Simulation summary

DFT (r2SCAN) gives BaSrZnB2O6 (Cm) a volume of 12.1 Å³/atom.
r²SCAN+SOC predicts that BaLa2SnO6 (R3) (-1.5% strain applied along the [0001] axis) has a volume of 16.8 Å³/atom.
DFT (LDA) predicts that MgIr3 (Imm2) (-1.5% biaxial strain in the (001) plane) has a volume of 13.8 Å³/atom.
hybrid DFT (HSE06) predicts that ScHf3N4 (Pm-3m) has a volume of 11.4 Å³/atom.
hybrid DFT (HSE06) gives BaKAuF6 (C2) a volume of 19.8 Å³/atom.
DFT (PBEsol) predicts that InB3N4 (Cm) has a volume of 8.6 Å³/atom.
r²SCAN+D3(BJ) predicts that Na2PtI4Br2 (P-1) has a volume of 32.7 Å³/atom.
DFT (LDA) predicts that PdRhIn2 (P4/mmm) has a volume of 16.3 Å³/atom.
rVV10 predicts that WTeCl4 (P-1) has a volume of 27.5 Å³/atom.
DFT (LDA) gives Cd2HfO4 (C2/m) a volume of 12.9 Å³/atom.
r²SCAN+D3(BJ) gives MgInAlO4 (Imma) a volume of 11.0 Å³/atom.
hybrid DFT (HSE06) gives SnZrICl5 (P1) (remark: doubtful: this method may have relaxed the cell to another structure than the given one) a volume of 32.9 Å³/atom.
DFT (PBEsol) gives La2AgIn3 (P3m1) (pressurized to 3 GPa) a volume of 25.4 Å³/atom.
DFT (PBEsol) predicts that YScTe (P4/nmm) has a volume of 24.1 Å³/atom.
DFT (r2SCAN) gives NbVO5 (Pmn21) (+1.6% biaxial strain in the (001) plane) a volume of 13.4 Å³/atom.
rVV10 gives TaWS4 (P-6m2) a volume of 19.2 Å³/atom.
DFT (PBEsol) predicts that CdZn3S3Te (P3m1) (pressurized to 0.5 GPa) has a volume of 22.5 Å³/atom.
SevenNet-l3i5 (machine-learned potential) gives TiSiO4 (titanium orthosilicate) (Cmmm) a volume of 9.3 Å³/atom.
DFT (PBEsol) predicts that MgZr3N (Pmmm) has a volume of 18.6 Å³/atom.
DFT (LDA) predicts that β-GaS (P63/mmc) has a volume of 20.7 Å³/atom. Experiment gives GaS (P63/mmc) a volume of 21.57 Å³/atom (diffraction).
MACE-MPA-0 (machine-learned potential) predicts that marcasite-type ruthenium diantimonide (Pnnm) has a volume of 21.7 Å³/atom. In experiments on RuSb2 (Pnnm), the volume is 21.05 Å³/atom (diffraction).
DFT (r2SCAN) gives AgTl2AlF6 (Fm-3m) a volume of 15.3 Å³/atom.
PET-MAD-S 1.6 (machine-learned potential) predicts that Li2MgZnAs2 (P-4m2) has a volume of 18.3 Å³/atom.
mBEEF gives La2ZnO2 (I4/mmm) a volume of 22.2 Å³/atom.
DFT (r2SCAN) predicts that KGeSb (R3m) has a volume of 32.1 Å³/atom.
DFT (r2SCAN) gives Ti3PdAg2 (P4/mmm) a volume of 16.5 Å³/atom.
DFT (PBEsol) predicts that K2ScRuO6 (Amm2) has a volume of 15.3 Å³/atom.
MACE-MPA-0 (machine-learned potential) gives Be3Hg5S6Se2 (P3m1) a volume of 22.7 Å³/atom.
DFT (PBEsol) predicts that rock-salt GaN (Fm-3m) has a volume of 9.4 Å³/atom. In the lab, GaN (P63mc) shows a volume of 11.52 Å³/atom (diffraction).
DFT (PBEsol) gives CoTe (cobalt(II) telluride) (P6_3/mmc) a volume of 16.7 Å³/atom.
DFT (PBEsol) gives In3GaAsSb3 (R3m) a volume of 31.5 Å³/atom.
SG4 gives Zn2ZrN2 (P-3m1) a volume of 12.3 Å³/atom.